{"compound": "RbRhSe₂", "space_group": "R3̄m", "method": "vdW-DF3-opt2", "hole mass (harmonic mean over directions) [m_e]": 1.059}
{"compound": "Al₂Ga₂As₃Sb", "space_group": "Amm2", "method": "OFR2", "volume [Å³ per atom]": 24.1}
{"compound": "CaBePH", "space_group": "P3m1", "method": "PET-OMAD-S (machine-learned potential)", "volume [Å³ per atom]": 13.1}
{"compound": "rock-salt PbTe", "space_group": "Fm-3m", "system": "+0.75% uniaxial strain along [110]", "method": "DSH", "calculated smallest direct gap [eV]": 0.990, "measured": "unstrained PbTe (rocksalt, Fm-3m): smallest direct gap 0.32 eV (300 K)"}
{"compound": "A15 vanadium-gallium", "space_group": "Pm3̄n", "system": "biaxial ε∥ = +3%, (001) plane", "method": "AM05", "lowest optical phonon at the zone centre (negative if imaginary) [cm⁻¹]": 85.38}
{"compound": "Pb2SnSSe2", "space_group": "P-3m1", "system": "+1% biaxial strain in the (10-10) plane", "method": "DFT (r2SCAN)", "remark": "without LO-TO splitting", "highest zone-center phonon [cm⁻¹]": 201}
{"compound": "Al8As7Sb", "space_group": "P-4m2", "method": "PET-OMat-S+D3(BJ) (machine-learned potential)", "bulk modulus [GPa]": 71}
{"compound": "ScRhGa₅", "space_group": "P4/mmm", "method": "DFT-PBEsol", "density of states within about 0.2 eV of the Fermi level [states/eV per atom]": 0.296, "shear modulus (Hill average) [GPa]": 46.16, "Young's modulus (Hill average) [GPa]": 120.6, "elastic constant C11 [GPa]": 178.6, "elastic constant C12 [GPa]": 43.00, "elastic constant C13 [GPa]": 79.42}
{"compound": "r-boron monosulfide", "space_group": "R3̄m", "method": "hybrid DFT (HSE06)", "calculated band gap [eV]": 2.96, "measured": "optical gap 3.1 eV (rhombohedral (r-BS), powder, absorption onset at 400 nm, p-type, UV-vis absorption)"}
{"compound": "2H-tungsten disulphide", "system": "biaxial ε∥ = -1%, (0001) plane", "method": "rev-vdW-DF2", "calculated smallest direct gap [eV]": 1.944, "measured": "unstrained WS2 (P63/mmc): smallest direct gap 1.97 eV (spectroscopic ellipsometry)"}
{"compound": "Ag3PS4", "space_group": "Pmn21", "system": "+1% biaxial strain in the (100) plane", "method": "r2SCAN+D4", "energy relative to the unstrained cell [meV/atom]": 1.029, "mean in-plane stress, positive in tension [GPa]": 0.769}
{"compound": "MnC₂N₂S₂", "space_group": "P1̄", "method": "DFT (LDA)", "calculated band gap [eV]": 0.69, "measured": "MnC2N2S2 (C2/m): band gap 4.2 eV (powder, diffuse reflectance)"}